Calculated properties

Compound & Space group & System & expt. & Functional & Result \\
\hline
WSrO4 & C2/c & Sr-site Lu, 1 of 4 replaced & - & r2SCAN meta-GGA & lattice parameter along the a axis 7.520 angstrom; unit-cell parameter b 11.58 angstrom; length of lattice vector c 5.318 angstrom; average distance from the dopant site to its 8 nearest neighbors 2.371 angstrom; lattice volume change on a per-atom basis -6.196 % \\
AlCuIrHf & F-43m & (1 1 0) facet, slab thickness = 8.8 Å & - & r2SCAN meta-GGA & WF 4.16 eV \\
Lu2MgB6 & P6/mmm & - & - & DFT (PBEsol) & bulk modulus B 175 GPa \\
AgHf2S4 & Fd-3m & - & - & HSE06 hybrid DFT & formation energy per atom -1.40 eV per atom \\
PdRh2Nb & P4/mmm & - & - & optPBE-vdW & DOS near EF (about ±0.4 eV) 0.690 states/eV per atom \\
RhNbAs & Pnma & - & - & BEEF-vdW & volume per atom 15.7 A^3/atom \\
ZnRh2Ta & I4/mmm & - & - & PET-MAD-S 1.6 (machine-learned potential) & bulk modulus B 237 GPa \\
AlInBP3 & P3m1 & (11-20) facet, slab thickness = 5.6 Å & - & GW (G₀W₀@r2SCAN) & theoretical energy gap 1.67 eV \\
ZnCa2O3 & Immm & (1 0 0) facet, slab thickness = 9.7 Å & - & LDA+U & ionization potential 4.29 eV \\
orthorhombic CuGeO3 & Pmma & - & volume = 11.95 Å³/atom (diffraction) & rev-vdW-DF2 & volume per atom 12.1 A^3/atom \\
Pb5Sn7Au2Ni6 & Pm & - & - & PET-OMat-S (machine-learned potential) & volume per atom 21.7 A^3/atom \\
IrSr3O6 & C2/m & - & - & HSE06 hybrid DFT & mass density 6.173 g cm⁻³; mean nearest-neighbour (NN) spacing 2.098 angstrom; lattice parameter along the a axis 10.07 angstrom; unit-cell parameter b 5.890 angstrom; length of lattice vector c 5.986 angstrom; angle between the a and c axes of the conventional cell 123.3 deg \\